DFT results

- rutile SnO2 in P42/mnm, (100) surface, 7.3 Å film: GGA-PBE computed energy gap 1.54 eV; vs lab value: bulk SnO2 (rutile, P42/mnm): band gap = 3.5 eV
- cubic AlF3: HSE06@PBE computed energy gap 10.08 eV; vs lab value: AlF3 (R-3c): band gap = 11.0 eV (approximate value)
- GeSi2O6 in C222: HSE03 computed energy gap 6.26 eV
- MgTa2O6 in P42/mnm, (001) surface, 18.4 Å film: GGA-PBEsol computed energy gap 2.64 eV; vs lab value: MgTa2O6 (P42/mnm): optical gap = 4.28 eV (at an unstated temperature, from the absorption edge in transmission, on a single crystal)